| Formula | Symmetry | System | Theory | Remark | Result | expt. |
|---|---|---|---|---|---|---|
| hexagonal iron germanide | No. 191 | neutral germanium vacancy (V_Ge) (site 2 of 2), periodic cell with 36 atoms | PBE | - | avg. 1NN radial relaxation around the defect (+ outward, − inward) 0.011 Å; largest host-atom relaxation distance 0.149 Å | - |
| Zn₂SO | No. 123 | (110)-oriented surface, film 4.7 angstroms in thickness | PBE | - | CBM depth below vacuum 4.3 eV | - |
| BC₂N | No. 25 | neutral nitrogen-on-boron antisite (N_B), periodic cell with 32 atoms | PBEsol | - | avg. 1NN radial relaxation around the defect (+ outward, − inward) 0.092 Å; largest host-atom relaxation distance 0.176 Å | - |
| Ta3Nb2 | C2/m | - | PBE | doubtful: it includes the strain energy of another functional's geometry | enthalpy of formation 0.0 eV/atom | - |
| zinc-blende InAs | F-43m | neutral As vacancy, 32-atom cell, As-rich | PBE | - | ΔE_f 2.5 eV | - |
| GeAlAsSe | P4/mmm | (110) surface, 11.0 Å film | PBE | - | mean nearest-neighbor separation 2.594 Å; distance between the top and bottom atomic planes of the slab 8.389 Å; closest atom–atom distance 2.554 Å | - |
| ordered Mg₀.₂₅Zn₀.₇₅O | No. 115 | - | MS2 | - | calculated largest energy gap near the Fermi level 1.154 eV; calculated energy gap between occupied and unoccupied states 1.154 eV | Mg0.25Zn0.75O (alloy, wurtzite, P63mc): band gap = 3.8 eV (film, 300 K, optical absorption) |
| zinc metatitanate | No. 12 | - | PW91 | - | enthalpy of formation -2.4 eV/atom | ZnTiO3 (R-3): formation enthalpy = -309.1 kcal/mol (298 K) |
| ordered Al₀.₁₂₅In₀.₂₅Ga₀.₆₂₅As | No. 8 | - | LDA | doubtful: the gap is so narrow that the bands may be inverted | effective mass of electrons 0.02 mₑ | - |
| ZrSnSTeSe₂ | - | isolated sheet | LDA | - | mean nearest-neighbor separation 2.630 Å; geometric thickness (center to center of the outermost atoms) 3.393 Å; lattice constant a 3.669 Å; b-axis length 6.798 Å; mean nearest-neighbour (NN) distance of selenium for a coordination number of 3 2.689 Å; mean nearest-neighbour (NN) distance of tellurium for a coordination number of 3 2.944 Å | - |
| Li₅LaSi₄ | No. 83 | - | PBEsol | - | enthalpy of formation -0.2 eV/atom | - |
| Ti₃Hf₂C₂N₃ | No. 160 | substitutional zirconium impurity at the hafnium site (Zr_Hf) (site 1 of 2), on 1 of 8 sublattice sites | PBEsol | - | lattice constant a 3.102 Å; c-axis lattice parameter 37.74 Å; avg. dopant–NN distance (6 neighbors) 2.259 Å; volume change per atom 0.188 % | - |
| Ti₂N₂O | No. 36 | (010)-oriented surface, film 12.0 angstroms in thickness | PBEsol | - | CBM depth below vacuum 2.6 eV | - |
| HfSnS₂Se₂ | - | isolated sheet | HSEsol | doubtful: the step to a band edge, which was taken from another method's bands, may not hold here | workfunction 6.4 eV | - |
| ordered Hf₀.₇₅Zr₀.₂₅Se₁.₅S₀.₅ | - | isolated sheet | PBE0@PBE | - | ionization potential 6.6 eV | - |
| hafnia | No. 137 | (100)-oriented surface, film 3.6 angstroms in thickness | r2SCAN | - | ionization potential 6.4 eV | - |